Computed values

## Sb2Se2Te (C2/m)
PBE+D3(BJ) results
volume per atom: 28 Å³ per atom
observed: Sb2Se2Te (R3m): volume 28.79 Å³/atom (diffraction)

## La3YO6 (P3m1), (11-20) surface, 5.8 Å film
r²SCAN+rVV10 results
remark: doubtful: it includes the strain energy of another functional's geometry
E_surf: 1.4 J m-2

## TiTaAl4 intermetallic (Amm2), (010) facet, 7.9 Å film
MACE-MPA-0 (machine-learned potential) results
E_surf: 1.8 J m-2

## titanium selenide Ti3Se4 (P6_3/m), (0001) facet, 8.9 Å film
GGA-PBE results
DOS near EF (about ±0.2 eV): 0.847 states/eV per atom